First-principles data

- Mn1 Pt5 (Cmmm), +2% biaxial strain in (010), no Poisson relaxation: r2SCAN+rVV10 density of states within about 0.2 eV of the Fermi level 0.811 states/eV per atom, spin polarisation near the Fermi level 20.56 %, largest spin moment on one atom 4.225 μB
- Al1 B1 S4 Zn1 (I-4): HSE06+BSE refractive index at 589 nm with excitons 2.482
- O5 Pt2 S1 Si2 (Cm): r2SCAN+rVV10 calculated band gap 1.02 eV
- Ga1 Sb3 Ti2 (P-4m2): HSE06 density of states within about 0.2 eV of the Fermi level 0.354 states/eV per atom
- Ag1 Ba1 Cu1 Sr1 (F-43m): PBEsol volume 28.6 Å³ per atom
- Ga2 Ru1 (Fddd), at 3 GPa: PBEsol on HSE06 bands with spin–orbit coupling electron mobility at 300 K (mean over directions) 14.64 cm²/(V s), hole mobility at 300 K (mean over directions) 712.1 cm²/(V s); vs measured: Ga2 Ru1 (Fddd): hole mobility 129 cm²/(V s) (polycrystal, 95% dense, 1.1e+18 carriers per cm³, 300 K, Hall mobility, Hall effect)
- Al3 As1 N2 (I-4m2), in the unit cell of Al$_{3}$N$_{2}$P: HSE06 (remark: without LO-TO splitting) highest zone-center phonon 677 cm⁻¹
- Ag1 Al2 Cu1 Te4 (I-42m): PBEsol formation energy -0.28 eV per atom